GW (G0W0 from r2SCAN) predicts that AlInMgO4 (R3m, rhombohedral) has a calculated smallest direct gap of 5.007 eV.

Experiment gives unstrained Bi2Ti4O11 (C2/m) a volume of 12.24 Å³/atom (diffraction). HSE predicts that beta-bismuth tetratitanate (-0.5% uniaxial strain along [010]) has a volume per atom of 12.1 Å³ per atom.

PET-OMat-S (machine-learned potential) predicts that HgMgBe2Se4 (I-4, tetragonal) has a G_VRH of 28.27 GPa, an E_Hill of 72.75 GPa, a single-crystal elastic constant C11 of 87.66 GPa, a single-crystal elastic constant C12 of 45.28 GPa, a single-crystal elastic constant C13 of 43.80 GPa and a single-crystal elastic constant C33 of 72.61 GPa.

r²SCAN gives MoAl2 (Cmmm) (remark: without LO-TO splitting) an ω_max(Γ) of 416 1/cm.

PBEsol+DMFT gives CuNiSr2Sb2 (P-6m2, hexagonal) (+1.2% biaxial strain in the (0001) plane) a maximum dynamically screened moment of a d shell in the paramagnetic state of 0.387 μ_B, an instantaneous d-shell moment (maximum over sites) of 0.953 μ_B and an effective mass enhancement of 2.048.

HSE gives Pt2Pd3 (I4/mmm) a calculated bandgap of 0.00 eV.

MACE-MPA-0 (machine-learned potential) predicts that AlAg2BS4 (I-4, tetragonal) (+0.75% biaxial strain in the (001) plane) has a volume per atom of 19.1 Å³ per atom.

Measurements on Ti3Sb (Pm-3n) find a band gap of 0 eV (a metal, no gap). HISS gives cubic Ti3Sb a calculated bandgap of 0.00 eV.